Task: estimate the PET-MAD result for the (311) surface of CoGa2 (Fddd).
Answer: ΔE_ads of undissociated H₂ (relaxed and computed with an ML potential) -0.34 eV

Q: What does r2SCAN+U give for a neutral oxygen monovacancy in clinopyroxene cobalt metagermanate (O-rich)?
A: The defect formation energy is 3.54 eV.

Task: estimate the r²SCAN result for Sc2Ga5AlO12 (P21).
Answer: formation enthalpy -2.66 eV/atom

Task: estimate the r²SCAN result for Al16As7P9 (P2/m).
Answer: volume 21.6 Å³ per atom

Q: What does r²SCAN give for a neutral oxygen monovacancy in inverse spinel magnesium orthotitanate (Imma, no. 74) (remark: unsure)?
A: The total magnetic moment difference (cell with one vacancy minus perfect cell) is 0.00 μB.

Task: estimate the r2SCAN+U result for a neutral nickel monovacancy in orthorhombic Ni₃₁MnO₃₂ (Immm, no. 71) (Ni-rich).
Answer: defect formation energy 1.59 eV

Task: estimate the r²SCAN result for the (061) surface of SmCoGe2 (Cmcm).
Answer: E_vac − EF 4.09 eV

Q: What does HSE06 without dispersion (on r2SCAN+rVV10's structures) give for monoclinic Cu₂NS₄ (P2/m, no. 10) (scheme: MBD-FI, parts: layers)?
A: The E_exf (HSE06, no dispersion) is -0.7 meV/Å^2.

Q: What does evGW0 from r2SCAN give for α-quartz silica?
A: The minimum direct band gap (evGW0) is 10.46 eV.
Measurements on SiO2 (P42/mnm) find an optical gap of 8.75 eV (single crystal, 290 K, optical absorption threshold).

Q: What does r²SCAN give for tetragonal CaGe (I4₁/amd, no. 141)?
A: The surface energy for the energetically favored orientation and termination is 0.51 J m⁻² and the work function ϕ of the energetically favoured termination of the easiest-to-form crystal face is 2.14 eV.

Q: What does r2SCAN+rVV10 give for monoclinic Rb₂HgI₂Cl₂ (P2₁/m, no. 11)?
A: The volume is 36.4 Å³ per atom.

Q: What does r²SCAN give for TiAlSi (Cmcm)?
A: The magnetization M is 0.00 Bohr magnetons per atom.

Task: estimate the r²SCAN result for VPt3 (P63/mmc).
Answer: shear modulus G 76 GPa and Young's modulus 208 GPa

Q: What does r²SCAN give for the (10-10) surface of ThOs2P2 (P3221) (remark: may be polar)?
A: The surface energy is 1.86 J m⁻².

Task: estimate the r²SCAN result for triclinic NaMg₆AlGe₃O₁₃(OH)F (P1̄, no. 2).
Answer: bulk modulus 51 GPa

Q: What does r²SCAN give for monoclinic Hf₂Zr₃TaC₃N₃ (001) (P2/m, no. 10)?
A: The surface energy is 1.63 J m⁻².

Q: What does r²SCAN give for tetragonal Cu₁₅TaNb₄S₂₀ (100) (P4̄, no. 81)?
A: The surface energy is 0.84 J m⁻².

Task: estimate the r2SCAN+U result for Sr2Ca3V3O13 (P63/m).
Answer: bulk modulus 82 GPa

Q: What does PBE0 give for orthorhombic zinc metatitanate (ZnTiO₃) (Imma, no. 74)?
A: The calculated minimum direct energy gap is 4.93 eV and the theoretical density is 4.81 g/cm^3.
In the lab, ZnTiO3 (R-3) shows a band gap of 3.1 eV and a density of 5.16 g/cm³.

Task: estimate the r2SCAN+rVV10 result for 3C-silicon carbide.
Answer: volume 10.3 Å³ per atom
Measurements on SiC (F-43m) find a volume of 10.35 Å³/atom (diffraction).

Task: estimate the r2SCAN+rVV10 result for rhombohedral Ca₃Zn₂As₂Se₂ (R3̄m, no. 166).
Answer: formation enthalpy -1.48 eV/atom

Task: estimate the r²SCAN result for CaPbV2O8 (C2).
Answer: shear modulus G 38 GPa and Young's modulus 102 GPa

Task: estimate the r²SCAN result for tetragonal Ta₂NbW₄Re₂ (I4/mmm, no. 139).
Answer: theoretical density 17.74 g/cm^3, cohesive energy 7.95 eV/atom and total DOS at the Fermi energy 0.224 per eV per atom

Q: What does r2SCAN+rVV10 give for monoclinic Pt₂Bi₅ (C2/c, no. 15)?
A: The shear modulus G is 22 GPa and the Young's modulus is 61 GPa.

Task: estimate the r²SCAN result for monoclinic Rb₂PdGeO₄ (P2₁, no. 4).
Answer: formation enthalpy -1.52 eV/atom

Task: estimate the a fit to the RPA's screening (on r2SCAN's bands) result for tetragonal Zn₉O₈F₂ (P4̄m2, no. 115).
Answer: inverse screening length μ 1.36 Å⁻¹

Task: estimate the r2SCAN+U+rVV10 result for Cu2O (Cccm).
Answer: formation enthalpy -0.54 eV/atom
Experimentally, Cu2O (Pn-3m) has a formation enthalpy of -170.7 kJ/mol (298 K).

Q: What does r²SCAN give for monoclinic CaZnWO₅ (C2/m, no. 12)?
A: The formation enthalpy is -2.42 eV/atom.

Task: estimate the r2SCAN+rVV10 result for hexagonal LaIr₃B₂ (112̄1) (P6/mmm, no. 191).
Answer: surface energy 2.04 J m⁻²

Task: estimate the r2SCAN+rVV10 result for monoclinic LaYO₂(O₂) (P2₁/m, no. 11).
Answer: volume 14.0 Å³ per atom

Q: What does r²SCAN give for triclinic Hf₁₂N₁₃ (P1̄, no. 2)?
A: The bulk modulus is 262 GPa.

Q: What does r²SCAN give for tetragonal CaY₂V₂Si₃O₁₂ (I4₁/acd, no. 142)?
A: The shear modulus G is 77 GPa and the Young's modulus is 199 GPa.